orthorhombic Ba2MgBi2 (No. 36)
functional: SevenNet-l3i5 (machine-learned potential)
cell volume per atom: 42.3 Å3/atom

hexagonal Mg3PtAl3Ge2 (No. 189)
functional: PBEsol
cell volume per atom: 17.5 Å3/atom

wurtzite BeO (P63mc), +1% uniaxial strain along [11-20]
functional: TASK
calculated direct band gap: 9.829 eV
expt.: unstrained BeO (wurtzite, P63mc): band gap 10.6 eV

hexagonal MgTi5 (No. 187), pressure: 15 GPa
functional: PET-OMAD-S (machine-learned potential)
cell volume per atom: 15.3 Å3/atom

trigonal V2Fe (No. 164), pressure: 7.5 GPa
functional: LDA
average DOS within approximately ±0.2 eV of the Fermi level: 0.587 states/eV per atom

orthorhombic Ca2FeO3 (No. 71)
functional: LDA
formation energy: -2.86 eV/atom

rhombohedral In5P2AsN2 (No. 160)
functional: r2SCAN+SOC
calculated band gap: 0.00 eV

hexagonal W2GaC (No. 194), pressure: 3 GPa
functional: r2SCAN
relative volume change: -1.313 %

cubic TaRuPt4 (No. 216)
functional: r2SCAN
average DOS within approximately ±0.2 eV of the Fermi level: 0.592 states/eV per atom
DOS spin polarization near EF: -26.42 %
VRH shear modulus G: 115.6 GPa
isotropic Young's modulus in the Voigt–Reuss–Hill (VRH) scheme: 301.4 GPa
c11: 380.6 GPa
c12: 192.7 GPa

trigonal Sn2TeSe6 (No. 162)
functional: SCAN
calculated band gap: 0.51 eV

cubic MoCo3 (No. 221)
functional: PBEsol
net magnetic moment μ: 0.11 μB per atom

BeCd4S5 (I-4)
functional: HSE06
calculated band gap: 2.60 eV